Calculations on Cu2CoSnS4 (Fmm2) (+3% uniaxial strain along [010]) with PBE0 yield a maximum site-projected spin moment of 2.417 μB. With PBE+D3(BJ)+U, we obtain for 6H-ZnS (P63mc) (-4.5% biaxial strain in the (0001) plane) a me* of 0.19 m₀. In the lab, unstrained ZnS (phase not stated) shows an electron mass of 0.28 m_e (at Γ). With DFT-r2SCAN, we obtain for Ti2ZrHf2N5 (Imm2, no. 44) (under biaxial strain of +1.6% in the (100) plane, other dimensions fixed) an electronic DOS in a window of about ±0.2 eV centered on the Fermi energy of 0.401 states/eV per atom, a strain energy of 10.96 meV atom⁻¹ and a mean biaxial stress (tension positive) of 10.01 GPa. Calculations on In2O3 (R3m, no. 160) with PBE+D3 yield a ΔEf of -1.5 eV per atom. In experiments on In2O3 (cubic, Ia-3), the formation enthalpy is -925.79 kJ/mol (298.15 K). Calculations on KAsO2 (Pbcm) (-1% biaxial strain in the (100) plane) with SCAN yield a calculated Eg^dir of 4.035 eV. Calculations on ZnPbSSe (P3m1, no. 156) with mBJ yield a me* of 0.55 m₀. Calculations on ZnGaInO4 (R3m, no. 160) (-2% (0001) biaxial strain) with DFT-PBE yield a me* of 0.19 m₀. When unstrained ZnGaInO4 (amorphous) is measured, the electron mass is 0.34 m_e. Calculations on MoTiN (P21/c, no. 14) with DFT-PBE yield a ΔEf of -1.0 eV per atom. Calculations on NbZrSrKO6 (P4/nmm, no. 129) with DFT-PBEsol yield a volume per atom of 13 Å³ per atom. With DFT-PBE, we obtain for AlCu2Ni (P2/m, no. 10) (+0.5% (001) biaxial strain) a lattice parameter a of 4.250 Å, a b of 2.743 Å, a lattice constant c of 4.352 Å, a crystallographic density Dx of 7.220 g cm⁻³, a mean NN distance of 2.529 Å and a minimum first-shell distance around Ni of 2.529 Å. With DFT-PBE, we obtain for Mo2TiWTe8 (Pmm2, no. 25) an electronic DOS in a window of about ±0.4 eV centered on the Fermi energy of 0.438 states/eV per atom. With MACE-MPA-0 (machine-learned potential), we obtain for Cd5SeTe4 (R3m, no. 160) a ΔEf of -0.5 eV per atom. Calculations on SnFe6NdGe5 (Cmcm, no. 63) with DFT-PBE yield a lattice parameter a of 8.385 Å, a b of 17.99 Å and a lattice constant c of 5.193 Å. With SevenNet-l3i5 (machine-learned potential), we obtain for CdMgTe2 (P-4m2, no. 115) an E − E(Cm) of -2.08 meV atom⁻¹. With DFT-PBEsol, we obtain for MgCdO2 (R-3m, no. 166) a calculated band gap Eg of 1.4 eV. Calculations on CuAlCr4S8 (F-43m) (at 8 GPa) with DFT-PBE yield a total magnetic moment per atom of 0.9 μB per atom. With PBE+U, we obtain for Ti2CrFeO6 (P1) a volume per atom of 11 Å³ per atom. With rigid-ion Morse (force field), we obtain for rutile SnO2 (P42/mnm) (-1% biaxial strain in the (001) plane) a volume per atom of 12 Å³ per atom. When unstrained SnO2 (P42/mnm) is measured, the volume is 11.92 Å³/atom (diffraction). With DFT-PBE, we obtain for CrInO3 (Pna21, no. 33) (+0.8% (100) biaxial strain) a harmonic mean of the directional hole effective masses of 2.541 m₀, a maximum site-projected spin moment of 2.818 μB, a strain energy of 1.109 meV atom⁻¹ and a mean biaxial stress (tension positive) of 2.333 GPa. Experimentally, CrInO3 (Pnma) has an ordered moment of 2.5 μB (for Cr, at 1.5 K, by neutron diffraction, on a polycrystal). With DFT-PBEsol, we obtain for purple plague (Al2Au) (Fm-3m, no. 225) (external pressure of 16 GPa) a volume per atom of 16 Å³ per atom. When Al2Au (Fm-3m) at ambient pressure is measured, the volume is 18.00 Å³/atom (diffraction). Calculations on Al2ScLaO6 (P21/c, no. 14) with DFT-PBEsol (remark: doubtful) yield a ΔEf of -3.1 eV per atom. Calculations on Ga2PtLi (Fm-3m, no. 225) with DFT-PBEsol yield a lowest zone-centre optic mode frequency (negative when imaginary) of 127.6 cm⁻¹. With SevenNet-l3i5 (machine-learned potential), we obtain for Li2NaF3 (Immm, no. 71) a ΔEf of -2.9 eV per atom. With DFT-PBEsol, we obtain for Al2GaScO6 (R3, no. 146) (+1.5% [0001] uniaxial strain, lateral dimensions fixed) a me* of 0.44 m₀.